Formula  Space group  Case  Theory  Calculated VBM–CBM gap [eV]  experimental value
Hg3STe2  P3m1  +1.5% [0001] uniaxial strain, lateral dimensions fixed  hybrid DFT (HSE06)  0.0  -
SrAg4Sb2  R-3m  -  revPBE  0.0  -
SnHfO4  Pmmn  at a pressure of 8 GPa  GLLB-SC  4.3  -
Pt3CaSrO8  R3m  -  DFT (LDA)  0.7  -
LaH2F  P4/mmm  -  HSE06@PBE  3.2  -
Na2PtH4  I4/mmm  -  hybrid DFT (HSE06)  3.3  -
Mg4PI5  P-62m  -  WC  1.3  -
AgLiS  Cmcm  +2% biaxial strain in the (010) plane, other dimensions held  PBE+D3(BJ)  1.6  -
ordered Zr0.5Ti0.5O2  Pmma  -  GW (G0W0@PBE)  3.6  Zr0.5Ti0.5O2 (alloy, Pbcn): band gap 3.65 eV (diffuse reflectance at room temperature)
Hf4C3N  Pm-3m  -  DFT (PBEsol)  0.0  -
VHfSe4  -  two-dimensional crystal, same cell size and shape as HfVS4  DFT (PBE)  0.0  -
LaScO3  P3m1  on the lattice of LaLuO3  GW (G0W0@PBE)  5.2  unstrained LaScO3 (Pnma): band gap 6.0 eV (onset of optical conductivity)
CuPt-ordered In0.5Ga0.5P  -  biaxially strained by +1% in the (0001) plane  LDA (VWN)  0.3  unstrained In0.5Ga0.5P (CuPt-ordered, R3m): band gap 1.8 eV (298 K, spontaneously ordered sample, approximate value)
NbTa2C3  I4/mmm  [100], [001] shear strain component = +4.5%  DFT (PBE)  0.0  -
lanthana  P6/mmm  P321 starting geometry  GW (G0W0@PBE)  2.7  La2O3 (P-3m1): band gap 6.0 eV (approximate)
LiNbO3-type magnesium metastannate  -  under uniaxial strain of -2% in the [0001] direction  PBE0@PBE  4.8  MgSnO3 (phase not stated): optical gap 3.38 eV (film, direct allowed, spray-deposited from 1:1 Mg:Sn solution, annealed at 500 C, Tauc plot)
cubic perovskite rubidium zinc fluoride  Pm-3m  biaxially strained by +2% in the (110) plane  HSE06@PBE  6.2  -
MoW3S7Te  -  two-dimensional crystal, strained -1.2% along both in-plane axes  PW91  1.7  -
Ti2RuCu  P4/mmm  -  DFT (PBEsol)  0.0  -
C11b molybdenum disilicide  -  -  DFT (PBEsol)  0.0  -
SnMn3C  Pm-3m  -  DFT (r2SCAN)  0.0  band gap 0 eV (a metal, no gap)
KNaH2Te2  Pm  -  HSE06@PBE  2.9  -
Pd6CoSi  P4/mmm  -  DFT (LDA)  0.0  -
lanthanum lutetium oxide  P3m1  under uniaxial strain of -1.6% in the [0001] direction  HSE06@PBE  6.0  unstrained LaLuO3 (perovskite, Pnma): optical gap 5.6 eV